Calculated properties

1. ordered Ga0.25Al0.75N in C2/m, -0.5% (001) biaxial strain: PBEsol on HSE06 bands+SOC electron mobility averaged over all directions at 300 K 547.8 cm² V⁻¹ s⁻¹, mean electron mobility in the plane of strain at 300 K 484.8 cm² V⁻¹ s⁻¹, μe,⊥(300 K) along the strain-plane normal 673.7 cm² V⁻¹ s⁻¹; vs expt.: Ga0.25Al0.75N (alloy, P63mc): electron mobility 26 cm²/(V s) (film, doped, 5.6e+18 carriers per cm³, 295 K, Hall mobility, Hall effect)
2. CsPSSe2 in Immm: HSE06 heat of formation -0.69 eV per atom
3. Cs6Au2IBr3 in C2: r2SCAN lowest Γ-point phonon frequency excluding acoustic modes (imaginary reported as negative) 28.51 1/cm, ε∞ (isotropic average) 2.813, long-wavelength index of refraction (isotropic average) 1.677
4. MgZrRu4 in F-43m: r2SCAN+rVV10 atomic volume 15.9 Å3/atom
5. CsCl2 in C2/m, on the lattice of CsBr2: PET-OMat-S (machine-learned potential) lowest Γ-point phonon frequency excluding acoustic modes (imaginary reported as negative) 24.07 1/cm
6. HfRhPtMg in I-4m2: r2SCAN phonon-limited in-plane resistivity ρab at 300 K 27.89 μΩ·cm, 300 K lattice-scattering resistivity along c 4.248 μΩ·cm, EPC constant λ 0.188, average distance an electron travels between collisions at 300 K 15.60 nm
7. V2Al3 in C2/m: SevenNet-l3i5 (machine-learned potential) (remark: doubtful: it relaxed to a cell whose proportions differ from the given one's by over 8%) heat of formation -0.28 eV per atom
8. CaAg2In in Fm-3m, lattice parameters set to YAg2In values: r2SCAN (remark: doubtful) EPC constant λ 0.625, average distance an electron travels between collisions at 300 K 7.328 nm